crystal	symmetry	system	method	remark	result	experiment
cubic MgTiNi4	F-43m	-	PBEsol	-	lowest Γ-point phonon frequency excluding acoustic modes (imaginary reported as negative) 92.58 cm⁻¹	-
trigonal BaCaIrZn6	P3m1	-	BLYP	-	electronic density of states near the Fermi level (within about 0.2 eV) 0.433 states/eV per atom	-
orthorhombic BaPbTi2O6	Amm2	-	PBEsol	doubtful	CBM effective mass 0.75 m_0	-
hexagonal stannic oxide	P6222	-	TASK	doubtful	harmonic average of the effective mass of holes over crystal directions 7.270 m_0	-
FeNi5	Cmmm	+3% uniaxial strain along [001]	PBEsol	-	distance from iron to the furthest atom in its first coordination sphere 2.488 Å; average strain perpendicular to the loading direction -1.013 %	-
Ta2WSiC4	P3m1	+1.5% biaxial strain in the (0001) plane	r2SCAN	-	strain along the (0001) plane normal -1.301 %	-
rhombohedral AgCu2Bi4	R-3m	-	HISS	-	calculated band gap 0.00 eV	-
antiperovskite Ba3SnO	-	biaxially strained by +3.6% in the (110) plane, cell otherwise fixed	PBEsol	-	calculated band gap 0.00 eV	-
monoclinic C2H9N4O4P	Cc	-	r²SCAN+D3(BJ)	doubtful: the cell isn't fully relaxed	harmonic average of the effective mass of holes over crystal directions 5.212 m_0	-
cubic Ba4P2S	Fd-3m	-	PET-OMAD-S (machine-learned potential)	without LO-TO splitting	maximum zone-center phonon frequency (no LO-TO splitting) 234 cm⁻¹	-
low-cristobalite AlPO4	C2221	-	PBEsol	-	volume per atom 15.3 Å3/atom	AlPO4 (P3221): volume = 12.88 Å³/atom (298 K, diffraction)
pyrochlore bismuth pyrostannate	Fd-3m	-2% isotropic strain within the (110) plane	HLE16	doubtful	CBM effective mass 1.91 m_0	-
PdCu4	P42/m	+2.4% biaxial strain in the (001) plane, other dimensions held	r2SCAN	-	electronic density of states near the Fermi level (within about 0.4 eV) 0.305 states/eV per atom; energy difference ΔE with respect to the unstrained lattice 13.20 meV/atom; average in-plane stress (tensile positive) 7.200 GPa	-
tetragonal MgLi2SnSe4	I-4	-	HSE06	-	CBM effective mass 0.32 m_0	-
rhombohedral Cd6BeS3Te4	R3m	-	r2SCAN	-	volumetric mass density 5.267 g/cm³; average nearest-neighbor distance 2.587 Å; lattice constant a 4.333 Å; unit-cell parameter c 75.05 Å; ⟨dNN⟩ (Be site, 4-fold coordination) 2.558 Å	-
cubic CuVO3	Im-3	-2% isotropic strain within the (001) plane	PBEsol	-	volume per atom 9.0 Å3/atom	-